Simulation summary

[diffusion Monte Carlo on cohesion (with LDA's fixed nodes)] Rb2B2Se7 in C2/c: cohesive energy by diffusion Monte Carlo = 3.48 eV per atom
[HSE06 hybrid DFT] LiC5H3O4N2·H2O in P1: theoretical band gap = 4.2 eV
[r2SCAN+rVV10] ScAs3Te6 in P21/m: magnetic moment = 0.0 μB per atom
[AFQMC on the volume (with the RPA's size correction)] BaP3 in No. 12: bulk modulus by AFQMC = 46.2 GPa, volume by AFQMC = 24.39 Å³ per atom, correction by AFQMC to the volume = -0.8 %
[r2SCAN meta-GGA] Ti3Si2(201) in No. 127: surface energy = 2.2 J/m²
[the RPA on the bulk modulus (on r2SCAN's orbitals)] L10 TiGa in P4/mmm: bulk modulus by the RPA = 125 GPa
[GGA-PBEsol] Ta4AlC3 in P63/mmc: density = 12.95 g/cm³, energy above competing phases = 0 meV/atom, states at Fermi level = 0.34 per eV per atom; vs lab value: density = 13.18 g/cm³
[r2SCAN meta-GGA] perovskite terbium chromite: density = 7.84 g/cm³, energy above competing phases = -76 meV/atom
[r2SCAN meta-GGA] L12 Sc3In(211): surface energy = 1.4 J/m²
[AFQMC on the volume (with the RPA's size correction)] LiNbO2 in P63/mmc: bulk modulus by AFQMC = 155.4 GPa, volume by AFQMC = 9.51 Å³ per atom, correction by AFQMC to the volume = -0.1 %; vs lab value: volume = 9.66 Å³/atom (diffraction)
[r2SCAN meta-GGA] perovskite YRuO3: shear modulus = 78 GPa, Young's modulus = 208 GPa
[r2SCAN meta-GGA] Ti3NiC in No. 63: density = 5.41 g/cm³, energy above competing phases = 18 meV/atom, cohesive energy = 5.87 eV/atom, states at Fermi level = 0.66 per eV per atom
[HSE06 hybrid DFT] boron subphosphide in No. 166: theoretical band gap = 3.2 eV; vs lab value: band gap = 3.3 eV (boron carbide type, 300 K, indirect, E perpendicular to c, optical absorption)
[r2SCAN meta-GGA] BaCu4S4 in No. 87: formation energy = -0.8 eV per atom
[r2SCAN meta-GGA] TaV5C4 in No. 12: magnetic moment = 0.0 μB per atom
[AFQMC on cohesion (against r2SCAN)] BaBeSiO4 in No. 8: correction by AFQMC to the cohesive energy = -0.05 eV per atom